Computed values

DFT (r2SCAN) run on Ni2 Rh1 Sc4 Zn1 (R-3m, rhombohedral) finished: V/N = 17 Å³ per atom
SevenNet-0 (machine-learned potential) run on Ag1 Al4 Li3 O8 (R-3m, rhombohedral) finished: V/N = 10 Å³ per atom
MACE-MPA-0 (machine-learned potential) run on Fe1 O6 Ru1 Sc2 (P4/mmm, tetragonal) finished: V/N = 12 Å³ per atom
DFT-PBEsol run on Ga4 In1 N5 (Cm, monoclinic), at 1.5 GPa finished: V/N = 12 Å³ per atom
GFN1-xTB (tight binding) run on Ga5 In2 N7 (R3m, rhombohedral) finished: V/N = 14 Å³ per atom
DFT-PBEsol run on strontium orthogermanate (Sr2GeO4) (P2_1/c, monoclinic) finished: V/N = 15 Å³ per atom
HISS run on Ca2WTiO6 (C2/m) finished: V/N = 11 Å³ per atom
hybrid DFT (HSE06) run on copper niobate (CuNb2O6) (C2/m, monoclinic) (remark: not the ground state) finished: V/N = 12 Å³ per atom [experiment: CuNb2O6 (Pbcn): volume = 11.26 Å³/atom (diffraction)]
MACE-MPA-0 (machine-learned potential) run on In3 Lu1 O8 Sr2 (R-3m, rhombohedral) finished: V/N = 16 Å³ per atom
hybrid DFT (HSE06) run on Ag2 Mg1 Se4 Zr1 (I-4, tetragonal), +2.4% biaxial strain in the (001) plane finished: V/N = 28 Å³ per atom
MACE-MPA-0 (machine-learned potential) run on Cu6 Ge1 Sc2 (C2/m, monoclinic), -1.5% uniaxial strain along [100] finished: V/N = 15 Å³ per atom
hybrid DFT (HSE06) run on Zr4Au4AlGa3 (P-43m), +2% uniaxial strain along [001] finished: V/N = 21 Å³ per atom
DFT-PBEsol run on H2 Si1 Sr3 (Cmcm, orthorhombic) finished: V/N = 24 Å³ per atom
DFT-PBEsol run on molybdenum phosphide (MoP) (P-6m2, hexagonal), +2% biaxial strain in the (11-20) plane finished: V/N = 14 Å³ per atom [experiment: unstrained MoP (P-6m2): volume = 14.35 Å³/atom (diffraction)]
vdW-DF-cx run on CaPbTe2 (P4/mmm) finished: V/N = 33 Å³ per atom
rSCAN run on MnCo2Sn (Fm-3m) finished: V/N = 13 Å³ per atom [experiment: volume = 13.57 Å³/atom (diffraction)]
MS1 run on V3 Zr1 (P4/nmm, tetragonal) finished: V/N = 16 Å³ per atom
DFT-PBEsol run on Al5 Co2 Sc1 (I4/mmm, tetragonal) finished: V/N = 14 Å³ per atom
MACE-MPA-0 (machine-learned potential) run on Ca1 Cr1 F6 (R-3m, rhombohedral) finished: V/N = 13 Å³ per atom [experiment: Ca1 Cr1 F6 (R-3): volume = 14.54 Å³/atom (diffraction)]
r²SCAN+D3(BJ) run on β-gallium(II) telluride, at 2 GPa finished: V/N = 28 Å³ per atom [experiment: GaTe (C2/m) at ambient pressure: volume = 29.94 Å³/atom (diffraction)]
DFT-PBEsol run on Au2 In5 Sb1 Sn1 (Imm2, orthorhombic) finished: V/N = 26 Å³ per atom
DFT (r2SCAN) run on Au1 Bi1 Ca1 (P6_3/mmc, hexagonal) finished: V/N = 27 Å³ per atom [experiment: Au1 Bi1 Ca1 (F-43m): volume = 26.80 Å³/atom (diffraction)]
PET-OMat-S (machine-learned potential) run on silver aluminum disulfide (AgAlS2) (Aem2, orthorhombic) finished: V/N = 22 Å³ per atom [experiment: AgAlS2 (P3m1): volume = 18.14 Å³/atom (diffraction)]
DFT-PBEsol run on Al1 Co7 Fe1 Ta3 (P3m1, trigonal) finished: V/N = 12 Å³ per atom
DFT (r2SCAN) run on Ir1 Mg2 Rh1 Zn4 (Amm2, orthorhombic) finished: V/N = 16 Å³ per atom
PET-OMAD-S (machine-learned potential) run on Nb3HfO8 (Pmmm), -1% uniaxial strain along [100] finished: V/N = 12 Å³ per atom
vdW-DF2 run on Al3 B1 N2 P2 (P3m1, trigonal) finished: V/N = 14 Å³ per atom
DFT (r2SCAN) run on MnAu9Cu2 (P4/mmm), at 10 GPa finished: V/N = 16 Å³ per atom
DFT-PBEsol run on Sr3MoO6 (C2/m), at 20 GPa finished: V/N = 13 Å³ per atom
DFT-PBEsol run on defect chalcopyrite HgIn2Te4 (I-4) finished: V/N = 34 Å³ per atom [experiment: volume = 33.81 Å³/atom (diffraction)]
DFT-PBEsol run on rubidium niobate (RbNbO3) (P4mm, tetragonal) finished: V/N = 16 Å³ per atom [experiment: RbNbO3 (P-1): volume = 17.27 Å³/atom (diffraction)]
DFT (r2SCAN) run on Sn4SiGe3 (R3m), -1.5% uniaxial strain along [0001] finished: V/N = 28 Å³ per atom